At the PBEsol level, CoMoAs2 (space group P63/mmc) shows an atomic volume of 15 Å^3/atom.
According to EAM (force field), MgPt5Pd2 (space group I4/mmm) has a bulk elastic modulus of 235 GPa.
At the r²SCAN level, Si-site Nb (Nb_Si) in Ti3C2Si MAX phase (1 out of 8) shows an energy of substitution of 2.0 eV.
At the rMS-RPBEl level, the Rh2WO6 (001) surface (space group P42/mnm) (film 18.0 angstroms in thickness) shows an electron affinity of 3.8 eV.
At the r²SCAN level, the ordered Ga0.2Al0.8As0.6Sb0.4 (100) surface (space group I-4m2) (film 4.2 angstroms in thickness) shows an electron affinity of 3.7 eV.
At the r²SCAN+rVV10 level, a neutral O interstitial in FeIrGa (space group P-62m) (27-atom cell) shows a near-Fermi-level density of states (DOS, window half-width ≈ 0.4 eV) of 0.399 states/eV per atom, a spin polarisation in the vicinity of the Fermi level of -20.60 %, a total spin moment ms of the cell of 30.98 μ_B and a maximum local spin moment of 3.260 μ_B.
According to PBEsol, the neutral Pd vacancy (V_Pd) (site 3 of 5) in La3ScPd12 (space group P4/mmm) (32-site supercell) has a near-Fermi-level density of states (DOS, window half-width ≈ 0.4 eV) of 0.403 states/eV per atom.
According to HSE06, the neutral Ti vacancy (Vac_Ti) (site 2 of 2) in Ti2VMo5N4 (space group Pmm2) (24-site supercell) has a near-Fermi-level density of states (DOS, window half-width ≈ 0.4 eV) of 0.448 states/eV per atom.
According to HSE12s+SOC, LaPtPdIn (space group R3m) has a theoretical band gap of 0.0 eV.
According to LDA, a neutral Cu vacancy (site 1 of 4) in Au2Cu4Sn3Bi3 (space group P3m1) (36-atom cell) has a near-Fermi-level density of states (DOS, window half-width ≈ 0.4 eV) of 0.422 states/eV per atom.
According to HISS, ordered PdSe0.5S1.5 (space group Pc) has a theoretical band gap of 1.4 eV.
According to PET-MAD-S 1.6 (machine-learned potential), neutral antisite Ti on the Pd sublattice (Ti_Pd) in Ti2Pt3Pd3 (space group P63/mmc) (vs. pure elements, 48 atoms/cell) has an E_f of -0.3 eV.
At the LDA level, rocksalt CaO shows a GH of 88.51 GPa, a VRH-averaged elastic modulus E of 216.4 GPa, an elastic modulus C11 of 264.2 GPa, an elastic modulus C12 of 63.07 GPa, an elastic modulus C44 of 81.27 GPa and a Hill-averaged Poisson ratio of 0.223. Experimentally, it has a shear modulus of 76.1 GPa (lime, ultrasonic), a Young's modulus of 200 GPa (ceramic), a C11 of 226.2 GPa (298 K, quoted from Dragoo and Spain), a C12 of 60 GPa (lime, single crystal, 298 K), a C44 of 83 GPa and a Poisson's ratio of 0.218 (rock salt, single crystal, 298 K, Hill average from single-crystal constants, ultrasonic pulse).
According to SevenNet-0 (machine-learned potential), Al5P2AsSb2 (space group Imm2) has a heat of formation of -0.4 eV atom⁻¹.
According to SevenNet-l3i5 (machine-learned potential), a neutral C interstitial defect (C_i) in Sc4Ni5Zn (space group P4/mmm) (vs. pure elements, 40 atoms/cell) has an E_f of -0.6 eV.
At the TASK level, the MgYRh (10-10) surface (space group P-62m) (film 12.5 angstroms in thickness) shows a theoretical band gap of 0.0 eV.
According to MACE-MPA-0 (machine-learned potential), C-type Y2O3 has a heat of formation of -3.7 eV atom⁻¹. Measurements on it find a formation enthalpy of -1905.3 kJ/mol, or -3.9494 eV/atom (298 K).
At the PBEsol level, ordered Ga0.25In0.75Sb0.25P0.5As0.25 (space group Cm) shows a mixing enthalpy with respect to Pm GaIn3P3As and Pm GaIn3Sb3As of 28.99 meV per atom.
According to PBEsol, Ba2ZnAs2 (space group C2/c) has a unit-cell parameter a of 9.423 angstrom, a lattice constant b of 13.35 angstrom and a lattice parameter c of 6.502 angstrom.
At the BEEF-vdW level, the TaMoSi (100) surface (space group Pnma) (film 13.6 angstroms in thickness) shows a WF of 3.8 eV.
At the HSE06 level, the (100) surface of Ag2GeS3 (space group Imm2) (5.7 Å film) shows a theoretical band gap of 1.9 eV. In the lab, bulk Ag2GeS3 (Cmc21) shows a band gap of 2.04 eV (powder, UV-vis diffuse reflectance).
At the LDA level, ordered Y2Te0.5S0.5Se2 (space group Cm) shows an atomic volume of 27 Å^3/atom.
According to HSE06, Zn2CdBeS2Te2 (space group Pm) has an average distance from Zn to its 4 nearest neighbors of 2.513 angstrom.
According to r²SCAN, VCo2Si3 (space group R3m) has a unit-cell parameter a of 3.743 angstrom, a lattice parameter c of 19.07 angstrom, a crystal density of 5.449 g/cm³, a mean nearest-neighbor separation of 2.307 angstrom and a minimum nearest-neighbour distance of 2.294 angstrom.
At the PBEsol level, the orthorhombic SrIrO3 (100) surface (film 5.6 angstroms in thickness) shows a γ_surf of 1.1 J m-2.
At the HSE06 level, Cs2K2ZnBi2 (space group R-3m) shows an atomic volume of 51 Å^3/atom.
At the PBEsol level, W2TiSiC4 (space group P3m1) shows a near-Fermi-level density of states (DOS, window half-width ≈ 0.2 eV) of 0.461 states/eV per atom, a GH of 61.20 GPa, a VRH-averaged elastic modulus E of 167.9 GPa, an elastic modulus C11 of 306.1 GPa, an elastic modulus C12 of 168.6 GPa and an elastic modulus C13 of 169.2 GPa.
According to r²SCAN, Zr-site Sc (Sc_Zr) in WC-type ZrTe (1 out of 18) has a near-Fermi-level density of states (DOS, window half-width ≈ 0.4 eV) of 0.297 states/eV per atom.
According to PBEsol, the ordered YSc0.5Al0.5N2 (010) surface (space group C2/m) (film 8.1 angstroms in thickness) has an electron affinity of 2.5 eV.
According to r²SCAN, Ir3SeSTe4 (space group Cm) has a heat of formation of -0.4 eV atom⁻¹.
According to r²SCAN, the (100) surface of CsNa2TaS4 (space group I-42m) (7.2 Å film) has a γ_surf of 0.2 J m-2.
At the r²SCAN level, the neutral C vacancy (V_C) (next to 4 Hf and 2 Zr) in ordered Hf0.2Zr0.8C (space group I4/mmm) (vs. pure elements, 50 atoms/cell) shows an E_f of 1.4 eV.